DFT results

r2SCAN predicts that Ba4SrSn5O15 [R-3m] has a volume of 14.0 Å³/atom.

r2SCAN+rVV10 gives C15H15Cl5Cu5N3S3 [Cm] a volume of 12.0 Å³/atom. Experiment gives it a volume of 12.72 Å³/atom (298 K, diffraction).

r2SCAN+rVV10 gives La10Os2I15 [P-1] a volume of 40.5 Å³/atom.

r2SCAN predicts that CaAc2RhO6 [P21/c] has a volume of 14.2 Å³/atom.

r2SCAN+rVV10 gives BaSrSnBr6 [P42nm] a volume of 39.7 Å³/atom.

r2SCAN predicts that V2W7 [P-3m1] has a volume of 15.3 Å³/atom.

r2SCAN gives TaCoAl [Cmcm] a volume of 14.2 Å³/atom.

r2SCAN predicts that Ba8Sr2Au [C2/m] has a volume of 60.6 Å³/atom.

r2SCAN+rVV10 predicts that RbBeCl3 [Cmc21] has a volume of 25.1 Å³/atom.

r2SCAN gives Ta4AlGe [P4/mcc] a volume of 16.9 Å³/atom.

r2SCAN predicts that BaNi4P2 [R-3m] has a volume of 15.2 Å³/atom.

r2SCAN predicts that Rb2BaZn2O4 [C2/m] has a volume of 19.1 Å³/atom.